Simulation summary

[OFR2] Al2B (space group #164): volume = 12.6 Å^3/atom
[MS-B86bl] Ti2AlN (space group #194), -1% isotropic strain within the (0001) plane: volume = 13.1 Å^3/atom
[HSE06+D3] hexagonal GaTe (space group P63/mmc): volume = 31.1 Å^3/atom; vs experiment: GaTe (C2/m): volume = 29.94 Å³/atom (diffraction)
[DFT (PBEsol)] Y3Ag2Al (space group #123): volume = 22.9 Å^3/atom
[DFT (r2SCAN)] LiO (space group #12), -3.6% axial strain in the [010] direction: volume = 8.6 Å^3/atom; vs experiment: unstrained LiO (P63/mmc): volume = 8.37 Å³/atom (diffraction)
[rVV10] Sc2Se3 (space group #62): volume = 21.8 Å^3/atom
[DFT (r2SCAN)] La3LuO6 (space group #156), under 15 GPa: volume = 14.0 Å^3/atom
[revTPSS] TiCu2Zn (space group Fm-3m): volume = 12.8 Å^3/atom
[hybrid DFT (HSE06)] Ni8Sn (space group #139), -1.5% isotropic strain within the (001) plane (remark: doubtful: it relaxed to a cell whose proportions differ from the given one's by over 8%): volume = 11.8 Å^3/atom
[BEEF-vdW] TiCr2CN2 (space group #156): volume = 8.8 Å^3/atom
[r2SCAN+rVV10] MoVS4 (space group #187): volume = 17.9 Å^3/atom
[PET-OMAD-S (machine-learned potential)] NaCu3S2 (space group #164): volume = 20.1 Å^3/atom
[hybrid DFT (HSE06)] Sn2Ge4SiC (space group #42), +2.4% axial strain in the [001] direction: volume = 22.1 Å^3/atom
[DFT (PBEsol)] rock-salt BaTe (space group #225): volume = 42.0 Å^3/atom; vs experiment: volume = 42.62 Å³/atom (diffraction)
[r2SCAN+SOC] Ta3Ga (space group #123): volume = 17.1 Å^3/atom
[DFT (PBEsol)] CuInTe2 (space group #160): volume = 29.4 Å^3/atom; vs experiment: CuInTe2 (I-42d): volume = 29.33 Å³/atom (diffraction)
[SevenNet-l3i5 (machine-learned potential)] TaGeSi (space group #22): volume = 15.7 Å^3/atom
[PET-OMat-S (machine-learned potential)] Mg3Y3AuSi2 (space group P-62m): volume = 21.8 Å^3/atom
[DFT (r2SCAN)] CsLiTe (space group #187): volume = 37.9 Å^3/atom
[vdW-DF-C09] TaInO2 (space group R-3m): volume = 14.5 Å^3/atom
[DFT (r2SCAN)] HfVTa4Nb4 (space group #2): volume = 18.0 Å^3/atom
[hybrid DFT (HSE06)] NaICl2 (space group R-3m): volume = 32.1 Å^3/atom
[DFT (PBEsol)] TiIrCu2 (space group #129): volume = 13.2 Å^3/atom
[DFT (PBEsol)] ZrNi2Si2 (space group I4/mmm): volume = 13.4 Å^3/atom; vs experiment: volume = 13.61 Å³/atom (diffraction)